First-principles data

monoclinic ZrO2 / the RPA on formation and cohesion (on r2SCAN's orbitals) (remark: from hcp Zr) / RPA formation energy -3.69 eV/atom [measured: formation enthalpy = -1100.6 kJ/mol (monoclinic, 298 K)]
InCdSbTe in R3m, #160 / the RPA on formation and cohesion (on r2SCAN's orbitals) / RPA formation energy -0.33 eV/atom / RPA cohesive energy 2.44 eV/atom
CaLiAs in Pnma, #62 / the RPA on formation and cohesion (on r2SCAN's orbitals) (remark: from grey As) / RPA formation energy -1.18 eV/atom
NaTeF5 in Pbcm, #57 / the RPA on formation and cohesion (on r2SCAN's orbitals) / RPA formation energy -2.44 eV/atom / RPA cohesive energy 3.42 eV/atom
NaHfSe2 in R-3m / the RPA on formation and cohesion (on r2SCAN's orbitals) / RPA formation energy -1.41 eV/atom / RPA cohesive energy 4.43 eV/atom
HfTiC2 in R-3m / the RPA on formation and cohesion (on r2SCAN's orbitals) (remark: from hcp Ti) / RPA formation energy -0.95 eV/atom
PbSiF6 in R-3, #148 / the RPA on formation and cohesion (on r2SCAN's orbitals) / RPA formation energy -3.05 eV/atom / RPA cohesive energy 4.53 eV/atom
BeLiKF4 in P63, #173 / the RPA on formation and cohesion (on r2SCAN's orbitals) / RPA formation energy -3.318 eV/atom
fluorite-type SrF2 / the RPA on formation and cohesion (on r2SCAN's orbitals) / RPA formation energy -4.19 eV/atom / RPA cohesive energy 5.19 eV/atom [measured: formation enthalpy = -1217 kJ/mol (fluorite), cohesive energy = 367.1 kcal/mol]
InSnF3 in Cm / the RPA on formation and cohesion (on r2SCAN's orbitals) (remark: from white Sn) / RPA formation energy -2.05 eV/atom
Ni2LaAs2 in P4/nmm, #129 / the RPA on formation and cohesion (on r2SCAN's orbitals) (remark: from grey As) / RPA formation energy -0.875 eV/atom
TaLaCa2O6 in P21, #4 / the RPA on formation and cohesion (on r2SCAN's orbitals) / RPA formation energy -3.42 eV/atom
RuNb2B2 in P4/mnc, #128 / the RPA on formation and cohesion (on r2SCAN's orbitals) / RPA formation energy -0.68 eV/atom / RPA cohesive energy 7.02 eV/atom
RhFe5Ti6 in Cmmm, #65 / the RPA on formation and cohesion (on r2SCAN's orbitals) (remark: from hcp Ti) / RPA formation energy -0.315 eV/atom
CoZn in P4/mmm / the RPA on formation and cohesion (on r2SCAN's orbitals) (remark: from ferromagnetic hcp Co) / RPA formation energy 0.036 eV/atom
Rh2Y3Si3 in Cmcm, #63 / the RPA on formation and cohesion (on r2SCAN's orbitals) / RPA formation energy -1.03 eV/atom / RPA cohesive energy 5.72 eV/atom
BaCaNI in R-3m / the RPA on formation and cohesion (on r2SCAN's orbitals) / RPA formation energy -1.24 eV/atom / RPA cohesive energy 3.57 eV/atom
Be2Si2As3P in C2 / the RPA on formation and cohesion (on r2SCAN's orbitals) (remark: from grey As) / RPA formation energy -0.35 eV/atom
GaCoFe3 in R-3m, #166 / the RPA on formation and cohesion (on r2SCAN's orbitals) (remark: from ferromagnetic hcp Co) / RPA formation energy -0.112 eV/atom
As2Te2S in R-3m, #166 / the RPA on formation and cohesion (on r2SCAN's orbitals) / RPA formation energy -0.03 eV/atom / RPA cohesive energy 2.59 eV/atom
MgCu2O2 in I41/amd, #141 / the RPA on formation and cohesion (on r2SCAN's orbitals) / RPA formation energy -1.31 eV/atom / RPA cohesive energy 3.86 eV/atom
MoSi2-type ZnTi2 / the RPA on formation and cohesion (on r2SCAN's orbitals) (remark: from hcp Ti) / RPA formation energy -0.17 eV/atom
Nb3ZrC4 in R-3m, #166 / the RPA on formation and cohesion (on r2SCAN's orbitals) (remark: from hcp Zr) / RPA formation energy -0.765 eV/atom
ZrHf2B6 in P6/mmm, #191 / the RPA on formation and cohesion (on r2SCAN's orbitals) (remark: from hcp Zr) / RPA formation energy -1.036 eV/atom
monoclinic SnCu2S3 / the RPA on formation and cohesion (on r2SCAN's orbitals) (remark: from white Sn) / RPA formation energy -0.44 eV/atom [measured: formation enthalpy = -263.8 kJ/mol (powder, measured enthalpy of 2CuS + SnS reaction)]
BeCa2N2 in I4/mmm, #139 / the RPA on formation and cohesion (on r2SCAN's orbitals) / RPA formation energy -1.07 eV/atom / RPA cohesive energy 4.24 eV/atom
tetragonal WCaO4 / the RPA on formation and cohesion (on r2SCAN's orbitals) / RPA formation energy -2.79 eV/atom / RPA cohesive energy 6.09 eV/atom [measured: formation enthalpy = -1645.2 kJ/mol (scheelite, 298.15 K)]
Zr6C3O2 in C2/m, #12 / the RPA on formation and cohesion (on r2SCAN's orbitals) (remark: from hcp Zr) / RPA formation energy -1.67 eV/atom
SrK2F4 in Pbam, #55 / the RPA on formation and cohesion (on r2SCAN's orbitals) / RPA formation energy -3.42 eV/atom
ordered Hf0.75Zr0.25O2 in I-42m, #121 / the RPA on formation and cohesion (on r2SCAN's orbitals) (remark: from hcp Zr) / RPA formation energy -3.72 eV/atom
Cs2S3 in Cmc21, #36 / the RPA on formation and cohesion (on r2SCAN's orbitals) / RPA formation energy -1.03 eV/atom
Ca(SH)2 in Pnnm / the RPA on formation and cohesion (on r2SCAN's orbitals) / RPA formation energy -1.07 eV/atom / RPA cohesive energy 3.41 eV/atom